- trigonal MnRbIO6 (space group P312): r²SCAN+U volume 15.7 Å³ per atom
- orthorhombic Ir2Hf3Y (space group Fmm2): DFT (r2SCAN) volume 20.8 Å³ per atom
- pyrite-type MgTe2 (space group Pa-3): DFT (r2SCAN) volume 29.6 Å³ per atom; vs experiment: volume 28.89 Å³/atom (diffraction)
- orthorhombic PdIrCa2P2 (space group Pmc2_1): DFT (r2SCAN) volume 19.6 Å³ per atom
- Sc2InS (space group R-3m): DFT (r2SCAN) volume 20.9 Å³ per atom
- tetragonal Fe3Tb2Si5 (space group P4/mnc): DFT (r2SCAN) volume 14.7 Å³ per atom
- trigonal U2PrO6 (space group P-3m1): DFT (r2SCAN) volume 13.7 Å³ per atom
- Mn2AlC (space group P63/mmc): DFT (r2SCAN) volume 11.3 Å³ per atom